Calculated properties

Ga2In2SeTe3 (#42); r2SCAN+rVV10; electron effective mass: 0.20 m0
Ga2AsBi (#115), at 2 GPa; optB86b-vdW; DOS near E_F (about ±0.2 eV): 0.413 states/eV per atom; mean carrier speed at the Fermi energy: 10.08 10⁵ m/s
RuCuAl (F-43m), -1.5% biaxial strain in the (111) plane; GGA-PBE; softest optical mode frequency at q = 0 (negative if unstable): 209.7 1/cm
α-cristobalite-like carbon dioxide, [001] axis strained uniaxially by +1%; GGA-PBE; average volume per atom: 7.9 Å^3/atom; vs lab value: unstrained CO2 (Pa-3): volume 14.82 Å³/atom (150 K, diffraction)
Ge2SSe (P21/m), +3% shear strain between [100] and [010]; rev-vdW-DF2; mean nearest-neighbour distance: 2.490 Å; shortest bond length from Se to its first coordination sphere: 2.569 Å; distance from Se to its farthest first-shell neighbor: 2.597 Å
Ruddlesden–Popper Nb2SrLi2O7 (#139), (001) biaxial strain, ε_∥ = +2%, ε_⊥ = 0; GGA-PBE; E(ε) − E(0): 11.29 meV/atom; average in-plane stress (σ_xx + σ_yy)/2 (tensile > 0): 6.989 GPa
SrCa6Ge (P4/mmm), on the lattice of SrCa6Pb; LDA; calculated band-gap energy: 0.00 eV
Al3P2As (#156); GGA-PBE; softest optical mode frequency at q = 0 (negative if unstable): 78.65 1/cm; direction-averaged optical dielectric constant: 8.567; mean long-wavelength refractive index: 2.927; birefringence (n_e − n_o): -0.002